First-principles data

* BiBr2Cl (C2/m, no. 12): r2SCAN+D4 volume 35.1 Å³/atom
* vacancy-ordered double perovskite Rb2PtBr6 (Fm-3m): r²SCAN volume 32.4 Å³/atom
* orthorhombic La2Ti2O7 (Cmc21, no. 36): r²SCAN volume 12.7 Å³/atom [observed: La2Ti2O7 (P21): volume = 12.65 Å³/atom (diffraction)]
* SrNiAsH2 (P-6m2): r²SCAN volume 13.8 Å³/atom
* YTe5 (P4/nmm): PBE volume 34.0 Å³/atom
* YHfTaO6 (P21/c, no. 14): HSE06 volume 12.5 Å³/atom
* V6AlGe (Pm-3): r²SCAN volume 13.5 Å³/atom
* NbAsBr (C2/m, no. 12): r2SCAN+D4 volume 24.7 Å³/atom
* MgAl4 (P63/mmc, no. 194): r2SCAN+rVV10 volume 17.0 Å³/atom
* LiCaCl3 (R3c, no. 161): r2SCAN+rVV10 volume 22.8 Å³/atom
* ordered KTa0.5Nb0.5O3 (Cm, no. 8): r2SCAN+rVV10 volume 12.7 Å³/atom
* NaSn2S (R-3m, no. 166): r2SCAN+rVV10 volume 30.2 Å³/atom
* CuWO2(AsO4) (Pnma, no. 62): r²SCAN volume 14.4 Å³/atom
* NaPtGa2 (Fm-3m, no. 225): r²SCAN volume 15.8 Å³/atom
* Al3B4N (P3m1, no. 156): r²SCAN volume 9.3 Å³/atom
* CsSnBr3 (Cmcm, no. 63): r2SCAN+rVV10 volume 36.2 Å³/atom